Simulation summary

BLYP+D3 run on AlGa3AsSb3 (R3m, No. 160), -1.5% equibiaxial strain in (0001) finished: calculated bandgap energy = 0.27 eV
LDA run on ZnO (P42/mnm) finished: cell volume per atom = 11.9 Å3/atom; vs experimental value: ZnO (P63mc): volume = 11.80 Å³/atom (diffraction)